First-principles data

Crystal & Space group & Case & Method & Theoretical band gap [eV] & experiment \\
\hline
Cs2K2CdAsP & R-3m & R-3m order with 100% unlike pairs & HSE06 hybrid DFT & 1.23 & - \\
CrFe₂Si₃ & Cmmm & - & MS-B86bl & 0.00 & - \\
Fe₅Pt₄Pd & Pmmm & pressurized to 12 GPa & PBEsol+DMFT & 0.00 & - \\
Sr₂HfPtO₆ & Fm3̄m & - & mBJ & 2.76 & - \\
Ba₂Cu₂BiSb & P4̄m2 & - & HSE06 hybrid DFT & 0.35 & - \\
Tl₃AgH₄ & Imm2 & - & HSE06 hybrid DFT & 0.62 & - \\
MgZn2O3 & P3m1 & +2.4% uniaxial strain along [11-20] & r2SCAN+D3(BJ) & 1.68 & MgZn2O3 (alloy, P63mc): band gap = 3.99 eV (film, optical transmission) \\
stumpflite (PtSb) & - & - & HISS+SOC & 0.00 & band gap = 0 eV (B8_1, a metal, no gap) \\
BaTiRuO₆ & P3̄1m & pressurized to 3 GPa & DFT (PBEsol) & 0.00 & - \\
1T-vanadium diselenide & P3̄m1 & pressurized to 1.5 GPa & rVV10 & 0.00 & - \\
MoRh₃Al₂ & P4/mmm & -0.75% uniaxial strain parallel to [001] & r2SCAN-L & 0.00 & - \\
Co₂CuIn₂ & I4/mmm & +2.4% uniaxial strain parallel to [100] & DFT (PBEsol) & 0.00 & - \\